When TlF (Pm-3m) is calculated with HSE06@PBE, the calculated E_g^dir is 2.735 eV.

We ran B3LYP on Ba5P4 (Pnma) (+1.6% uniaxial strain along [001], other dimensions held) and found that its calculated E_g^dir is 2.372 eV.

We ran GGA-PBEsol on ordered Cs0.5K0.5F (P4/mmm) and found that its calculated E_g^dir is 5.152 eV.

When In5GaAs6 (P-4m2) is calculated with PBE0, the calculated E_g^dir is 1.141 eV.

When ScNbO4 (P-4m2) (at 2 GPa) is calculated with GLLB-SC, the calculated E_g^dir is 4.214 eV. Experiment gives ScNbO4 (monoclinic wolframite-type, P2/c) at ambient pressure a band gap of 4.8 eV (powder, UV-vis diffuse reflectance).

When HfSnO4 (Cmmm) (+1.6% biaxial strain in the (100) plane) is calculated with GW (G0W0@PBE), the calculated E_g^dir is 3.461 eV.

We ran GLLB-SC on ordered PbZr0.5Hf0.5O3 (R3m) (+1.6% uniaxial strain along [0001]) and found that its calculated E_g^dir is 5.355 eV.

When CsAlSeTe (Fmmm) is calculated with GW (G0W0@PBE), the calculated E_g^dir is 3.525 eV.

When SMoO6 (P42_12) is calculated with DFT-LDA, the calculated E_g^dir is 0.458 eV.

We ran GGA-PBEsol on Cs2BaSi4 (Ima2) and found that its calculated E_g^dir is 1.213 eV.

When ordered YSc0.5In0.5N2 (P4mm) is calculated with GGA-PBE, the calculated E_g^dir is 0.418 eV.

When NaHZnSiO4 (P2_12_12_1) (+0.75% biaxial strain in the (100) plane) is calculated with HSE06@PBE, the calculated E_g^dir is 5.404 eV.

When rutile NiF2 (P4_2/mnm) is calculated with HSE, the calculated E_g^dir is 5.957 eV and the largest local magnetic moment (spin contribution) is 1.766 μ_B. When it is measured, the band gap is 9.0 eV and the ordered moment is 2 μB (rutile, for Ni).

We ran r²SCAN on Cs2Ag2SiGeO6 (C2) and found that its calculated E_g^dir is 2.073 eV.

When ordered SrZr0.5Ti0.5O3 (P4/mmm) is calculated with PBE0, the calculated E_g^dir is 4.787 eV.

We ran HSEsol on HfO2 (Pca21) and found that its calculated E_g^dir is 6.077 eV. Measurements on HfO2 (phase not stated) find a smallest direct gap of 5.9 eV.